K2PbSnBr6 [P4/mmm], at 1 GPa / PET-OMAD-S (machine-learned potential) / volume: 37 Å³/atom
β-quartz GeO₂, pressurized to 12 GPa / DFT (PBEsol) / volume: 14 Å³/atom; vs experiment: GeO2 (P42/mnm) at ambient pressure: volume 9.23 Å³/atom (diffraction)
ordered Zr₀.₅Ti₀.₅O₂ [Pc], -2.4% equibiaxial strain in (010) / DFT-LDA / volume: 10 Å³/atom
ordered TiSi₀.₇₅Ge₀.₂₅ [P2/m], pressurized to 10 GPa / DFT-LDA / volume: 13 Å³/atom
ordered In₀.₇₅Ga₀.₂₅Se₀.₅S₀.₅ [R3m], +1.6% equibiaxial strain in (0001) / r²SCAN+D3(BJ) / volume: 27 Å³/atom
rock-salt LiCl [Fm-3m], -1% biaxial strain in the (001) plane / r2SCAN meta-GGA / volume: 16 Å³/atom; vs experiment: unstrained LiCl (Fm-3m): volume 17.00 Å³/atom (diffraction)
HfZrTiN₃ [P3m1], +2.4% equibiaxial strain in (0001) / DFT (PBEsol) / volume: 11 Å³/atom
SnGe [I-4m2], +1.2% uniaxial strain along [110] / DFT (PBE) / volume: 24 Å³/atom
HfSSe [P3m1] / PBE+D3(BJ) / volume: 23 Å³/atom
Ga2Al3Sb2As3 [Cm] / MACE-MPA-0+D3(BJ) (machine-learned potential) / volume: 25 Å³/atom
Ba2SrTi3O9 [Pmm2], -1.2% uniaxial strain along [001] / rigid-ion Morse (force field) (remark: doubtful) / volume: 13 Å³/atom
hcp Ta [P63/mmc] / r2SCAN meta-GGA / volume: 19 Å³/atom; vs experiment: Ta (P-421m): volume 18.41 Å³/atom (diffraction)
La₂NiSnO₆ [Fm3̄m], pressurized to 10 GPa / DFT (PBE) / volume: 12 Å³/atom
NaCl-type SnSe / PET-OMAD-S (machine-learned potential) / volume: 26 Å³/atom; vs experiment: volume 27.27 Å³/atom (diffraction)
ordered W₀.₇₅Mo₀.₂₅ [P2/m] / PW91 / volume: 16 Å³/atom
ordered Zr₀.₅Ti₄.₅Ge₃ [Amm2] / r2SCAN meta-GGA / volume: 16 Å³/atom
ordered GaP₀.₆As₀.₄ [I4̄m2] / PET-MAD-S 1.6 (machine-learned potential) / volume: 21 Å³/atom
ZrSiC₂ [P3m1] / PET-OMAD-S (machine-learned potential) / volume: 13 Å³/atom
ordered ZnS₀.₅Se₀.₂₅Te₀.₂₅ [P3m1] / PET-OMat-S (machine-learned potential) / volume: 23 Å³/atom
ReMoTe4 [P-6m2] / rev-vdW-DF2 / volume: 25 Å³/atom
ordered In₀.₅Ga₀.₅As₀.₅Sb₀.₅ [Pmm2], -1.2% equibiaxial strain in (100) / PBE+D3 / volume: 29 Å³/atom
Sn₅Si₉ [R3m] / DFT (PBE) / volume: 26 Å³/atom
HfZrC2 [R-3m] / PET-OMAD-S (machine-learned potential) / volume: 12 Å³/atom
ordered Mg₀.₄Zn₀.₆O [I4̄m2], under uniaxial strain of +0.75% in the [001] direction / rigid-ion Morse (force field) / volume: 12 Å³/atom
TiSi [Cmmm], under uniaxial strain of -2.4% in the [001] direction / PET-MAD-S 1.6 (machine-learned potential) / volume: 14 Å³/atom
ordered In₀.₂₅Al₀.₇₅P₀.₅As₀.₅ [R3m], -2.25% equibiaxial strain in (0001) / GFN1-xTB (tight binding) / volume: 22 Å³/atom
TiSiO4 [Cmmm], +1.6% biaxial strain in the (010) plane / rigid-ion Morse (force field) / volume: 10 Å³/atom
HfNbO₄ [I4₁/amd] / DFT (PBE) / volume: 11 Å³/atom
PdPtSe₄O₁₀ [P1̄] / rVV10 / volume: 15 Å³/atom
ZrS₂ [P2₁/c] / DFT (PBEsol) / volume: 20 Å³/atom
tetragonal NaTaO₃ [P4/mbm] / DFT (PBEsol) / volume: 12 Å³/atom; vs experiment: NaTaO3 (Pnma): volume 12.54 Å³/atom (diffraction)
rock-salt HfN [Fm3̄m] / PBE+SOC / volume: 12 Å³/atom; vs experiment: volume 11.53 Å³/atom (diffraction)